Experiment gives unstrained MnCoGe (P63/mmc) a net moment of 0.927 μB/atom. hexagonal MnCoGe [No. 194] (+1.6% biaxial strain in the (0001) plane) was studied in DFT-PBE, where its net magnetization equals 1.1 Bohr magnetons per atom.
When CoPd3 (phase not stated) is measured, the saturation moment per atom is 0.84 μB. Within DFT (LDA), CoPd₃ [No. 194] is found to have a net magnetization of 0.8 Bohr magnetons per atom.